DFT results

* HgB$_2$CSn in Pmn2$_1$: DFT (PBEsol) volume 16 Å³ per atom
* CuAuCs$_6$O$_2$ in P$\bar{6}$m2: r2SCAN0 calculated smallest direct gap 3.361 eV
* RuZrSr$_2$O$_6$ in Amm2, at 2 GPa: r2SCAN meta-GGA spin polarisation near the Fermi level -85.28 %
* Y$_4$PTe$_3$ in Pm$\bar{3}$m: PET-MAD-S 1.6 (machine-learned potential) bulk modulus 66 GPa
* SnTiS$_2$Se$_2$, two-dimensional (2D) nanosheet, +1.5% biaxial strain in its plane: DFT (PBE) density of states at the Fermi level 0.216 states/eV per atom, energy relative to the unstrained cell 3.492 meV/atom, mean in-plane stress, positive in tension 0.975 N/m
* orthorhombic MgCuO2 in Pmn2_1: DFT (PBE) energy of formation -1.5 eV per atom
* cadmium metasilicate in R32: DFT (PBEsol) mean electron mass 0.26 electron masses
* Ge$_3$Si in P3m1: GFN1-xTB (tight binding) (remark: doubtful: the gap is so narrow that the bands may be crossed or inverted) calculated band gap 0.1 eV
* Mo$_2$TlScO$_8$ in P$\bar{3}$m1, +2.4% uniaxial strain along [0001]: DFT (PBEsol) volume 18 Å³ per atom
* CaNi2As2 in I4/mmm: SCAN volume 16 Å³ per atom
* NbMoS3Se in P3m1: PBE+D3(BJ) volume 18 Å³ per atom
* zinc tin antimonide in I$\bar{4}$2d: HSE06 hybrid DFT calculated band gap 0.6 eV [observed: band gap 0.4 eV]
* B20 cobalt monosilicide in P2$_1$3: DFT (PBEsol) bulk modulus 242 GPa [observed: bulk modulus 207 GPa]
* Cu$_2$CoTi in P4mm, +1.5% biaxial strain in the (001) plane, other dimensions held: DFT (PBE) density of states at the Fermi level 0.521 states/eV per atom, mean Fermi velocity 3.231 10⁵ m/s, energy relative to the unstrained cell 4.701 meV/atom
* InScO$_3$ in P6$_3$/mmc: r2SCAN meta-GGA (remark: without LO-TO splitting) top optical phonon 652 cm⁻¹
* Al$_2$PAs in Cm, on the lattice of Ga2PAs: DFT (PBE) static permittivity 11